Calculations on cadmium telluride with PBE0@PBE yield a calculated E_g^dir of 2.013 eV. Measurements on CdTe (F-43m) find a band gap of 1.44 eV.
With DFT-PBEsol, we obtain for Cu2La in P6/mmm a lattice parameter a of 4.280 Å, a c-axis length of 3.743 Å, a density of 7.440 g/cm3 and a nearest-neighbor distance averaged over all atoms of 2.680 Å. As measured, Cu2La (P6/mmm) has a = 4.346, c = 3.807 Å (diffraction).
With DFT-PBEsol, we obtain for RuO2 in P42/mnm a lattice parameter a of 4.469 Å, a c-axis length of 3.093 Å, a density of 7.155 g/cm3, a nearest-neighbor distance averaged over all atoms of 1.934 Å, a shortest Ru nearest-neighbour distance of 1.934 Å and a longest Ru bond length in the first coordination shell of 1.973 Å. As measured, it has a = 4.51, c = 3.11 Å (tetragonal) and a density of 7.2 g/cm³ (293 K).
With DFT-PBEsol, we obtain for Ga4NAs2Sb in Pmm2 a volume per atom of 20.7 A^3/atom.
With SevenNet-l3i5 (machine-learned potential), we obtain for Ti3WO8 in C222 (under biaxial strain of +3% in the (010) plane) a volume per atom of 12.6 A^3/atom.
With DFT-PBE, we obtain for TiSn2SiO8 in Cmm2 a calculated electronic band gap of 1.76 eV.
With LAK, we obtain for AlLuSc2O6 in P-6m2 (at 3 gigapascals) a volume per atom of 12.1 A^3/atom.
Calculations on Ti3HfO8 in C2/m with r²SCANh yield a calculated E_g^dir of 3.136 eV.
With DFT (r2SCAN), we obtain for WCTe in Cmc21 (remark: doubtful: it includes the strain energy of another functional's geometry) a formation enthalpy of 0.62 eV per atom.
With HSE06@PBE, we obtain for ZnBa3P2Se in P4/mmm (keeping the Ba3ZnP2S lattice) a calculated E_g^dir of 1.388 eV.
With DFT-PBEsol, we obtain for AlMn2As3 in P-6m2 a D(E) averaged from about 0.2 eV below to about 0.2 eV above E_F of 0.665 states/eV per atom and a largest local spin magnetic moment μ_spin of 2.879 μB.
Calculations on HgBa in Pm-3m (keeping the SrHg lattice) with PBE+D3 yield a calculated electronic band gap of 0.00 eV. Experimentally, unstrained HgBa (CsCl type, Pm-3m) has a band gap of 0 eV (a metal, no gap).